| formula | space group | case | method | result | measured |
|---|---|---|---|---|---|
| HgGa2S2 | P-6m2 | - | DFT-r2SCAN | enthalpy of formation -0.59 eV/atom | - |
| Ga3Ir4As3Se6 | R-3 | - | r²SCAN+rVV10 | calculated energy gap 0.30 eV | - |
| ScRe2B4 | Immm | - | DFT-r2SCAN | net spin moment 0.00 Bohr magnetons per atom | - |
| KTaO2 | R3m | - | DFT-r2SCAN | K_0 160 GPa | - |
| CrZn7 | Fm-3m | double counting: fixed, bands: r2scan, kelvin: 600 | r²SCAN+DMFT at 600 K with a fixed double counting, paramagnetic, with an assumed rate for phonons | DMFT-calculated specific electrical resistance at 600 K 87 μΩ·cm | - |
| ordered In0.25Ga0.75S | P63/mmc | - | r²SCAN+rVV10 | net spin moment 0.00 Bohr magnetons per atom | - |
| Cs3Fe2AuAl2H12 | P-1 | - | r²SCAN+rVV10 | mass per unit volume 3.93 g/cm³; energy above the lowest-energy combination of other phases 34 meV atom⁻¹; cohesive energy per atom 2.80 eV/atom | - |
| TlBa2F7 | P21/c | - | the Bethe-Salpeter equation (on r²SCAN's bands, from G0W0's gap) | calculated lowest dipole-allowed excitonic transition energy (using the G_0W_0 gap) 5.79 eV | - |
| Gd2CdO4 | Fd-3m | - | DFT-r2SCAN | G 48 GPa; elastic modulus 127 GPa | - |
| Sm6MoO12 | R-3 | temperature: 300 | Boltzmann equation in PET-OMat, on a structure that the potential relaxed and DFT didn't | κ_C/(κ_P + κ_C) at 300 K (phonon BTE, ML potential) 16.07 %; τ_4ph⁻¹/τ_tot⁻¹ for heat-carrying phonons at T = 300 K (machine-learned potential, Boltzmann equation) 7.7 %; phonon mean-free-path at a normalised accumulated thermal conductivity of 0.5 at 300 K (Peierls–Boltzmann equation, ML interatomic potential) 39.7 nm; lattice thermal conductivity κ_a at 300 K (Boltzmann transport, ML potential) 2.76 W m-1 K-1; κ_L along b at 300 K (BTE, MLIP) 2.76 W m-1 K-1; lattice thermal conductivity along the c axis at 300 K (BTE, MLIP) 3.08 W m-1 K-1 | - |
| 2H-aluminium nitride | - | temperature: 300 | DFT-r2SCAN | lattice thermal conductivity along the most conductive direction at 300 K (BTE, r2SCAN) 349.44 W m-1 K-1; isotropic average of the lattice thermal conductivity tensor at 300 K without isotopic disorder (phonon Boltzmann equation, r2SCAN meta-GGA) 337.16 W m-1 K-1; relative weight of four-phonon processes in the scattering of heat-conducting phonons at 300 K (r2SCAN Boltzmann transport) 2.1 %; phonon mean free path at 50% cumulative lattice thermal conductivity at 300 K (BTE, r2SCAN) 274.1 nm; κ_lat along the a axis at 300 K from the phonon Boltzmann equation in r2SCAN 349.44 W m-1 K-1; b-axis lattice thermal conductivity at 300 K from the Boltzmann transport equation with r2SCAN 349.44 W m-1 K-1 | thermal conductivity 2.5 W/(cm K) (single crystal, 300 K, grown by sublimation) |
| lithium metathiogermanate | Imm2 | - | r²SCAN+rVV10 | K_0 41 GPa | - |
| Ra2Si5N8 | Pmn21 | temperature: 300 | Boltzmann equation in PET-MAD, on a structure that the potential relaxed and DFT didn't | Tr(κ_L)/3 at 300 K (BTE, ML interatomic potential) 7.72 W m-1 K-1; MLIP-BTE average κ_lat at 300 K with no isotope scattering 7.76 W m-1 K-1; average phonon linewidth as a percentage of frequency at 300 K from a BTE calculation with a machine learning potential (MLP) 0.75 %; κ_C/(κ_P + κ_C) at 300 K (phonon BTE, ML potential) 5.47 %; τ_4ph⁻¹/τ_tot⁻¹ for heat-carrying phonons at T = 300 K (machine-learned potential, Boltzmann equation) 4.4 %; phonon mean-free-path at a normalised accumulated thermal conductivity of 0.5 at 300 K (Peierls–Boltzmann equation, ML interatomic potential) 73.1 nm | - |
| YMo2SiC | Cmcm | - | DFT-r2SCAN | mass per unit volume 6.61 g/cm³; cohesive energy per atom 6.02 eV/atom; DOS at the Fermi level 0.44 per eV per atom | - |
| CuRhO2 | R-3m | temperature: 300 | Boltzmann equation in PET-MAD, on a structure that the potential relaxed and DFT didn't | Tr(κ_L)/3 at 300 K (BTE, ML interatomic potential) 52.55 W m-1 K-1; κ_ph at 300 K along the most thermally conductive direction, from the BTE using a machine learning potential (MLP) 54.04 W m-1 K-1; lowest directional lattice thermal conductivity at 300 K from the Boltzmann transport equation with a machine-learning interatomic potential 51.80 W m-1 K-1; κ_ph anisotropy ratio (max/min, 300 K, MLFF + BTE) 1.04; MLIP-BTE average κ_lat at 300 K with no isotope scattering 53.82 W m-1 K-1; average phonon linewidth as a percentage of frequency at 300 K from a BTE calculation with a machine learning potential (MLP) 2.19 % | - |
| scandium monocarbide | Pmmn | - | DFT-r2SCAN | calculated energy gap 0.00 eV | ScC (Fm-3m): band gap 0 eV (a metal, no gap) |
| ordered Mg0.5Zn0.5In | P4/mmm | - | r²SCAN+rVV10 | intraband plasma frequency maximised over crystal directions 10.24 eV | - |
| Ag6Zn2Si | Imm2 | - | DFT-r2SCAN | mean linear thermal expansion coefficient at 300 K within the full quasi-harmonic approximation (r2SCAN) 25.9 ppm/K; percentage of the positive CTE contribution offset by negative-Grüneisen modes at 300 K (r2SCAN) 3 %; abs(mean α_L − 21 × 10⁻⁶/K) at 300 K (r²SCAN) 0.2 ppm/K | - |
| BeAl2SiN4 | I-42m | - | Boltzmann equation in r²SCAN | coherence fraction κ_C/(κ_P + κ_C) at 300 K from r2SCAN BTE calculations 0.29 %; max-to-min anisotropy ratio of the phonon thermal conductivity at 300 K from r²SCAN BTE calculations 1.16; lattice thermal conductivity along the least conductive direction at 300 K (BTE, r2SCAN) 102.01 W m-1 K-1; mean relative spectral width of the phonon modes at 300 K from Boltzmann transport theory at the r²SCAN level 0.24 %; directionally averaged lattice thermal conductivity κ_L at 300 K from the r2SCAN phonon BTE 107.50 W m-1 K-1; r²SCAN κ_l,avg at T = 300 K and grain size d = 20 nm 20.3 W m-1 K-1 | - |
| Li2In3Ge3 | Imm2 | - | DFT-PBEsol | enthalpy of formation -0.14 eV/atom | - |
| HgZn2Se3 | Imm2 | - | r²SCAN+rVV10 | mass per unit volume 6.45 g/cm³; energy above the lowest-energy combination of other phases 15 meV atom⁻¹; cohesive energy per atom 2.66 eV/atom | - |
| RbGeH3 | R3m | (10-10) surface | r²SCAN+rVV10 | γ_surf 0.15 J m-2 | - |
| Cr3Te4 | C2/m | - | DFT-r2SCAN | maximum local magnetic moment 3.57 μ_B; μ_0M_s 0.66 T; abs(P(E_F)) 99 %; energy change from FM to the most stable non-FM ordering 30 meV per magnetic atom | ordered moment 2.68 μB (monoclinic, single crystal, for Cr, 3 K, field-dependent magnetization M(H)), saturation moment per atom 0.857 μB (approximate, printed per Cr atom) |
| bismuthinite (Bi2S3) | Pnma | - | r²SCAN+D4 | electron effective mass in the lightest direction 0.37 m0; electron effective mass in the heaviest direction 1.34 m0; DOS effective mass of electrons m_de 0.81 m0; energy separation to the next conduction band at the CBM 0.38 eV; smallest splitting between the lowest and next conduction bands near the conduction band minimum 0.12 eV; energy separation between the CBM and the opposite-spin conduction band edge 0.00 eV | electron mass 0.76 m_e (polycrystal, 3.4e+19 carriers per cm³, 295 K) |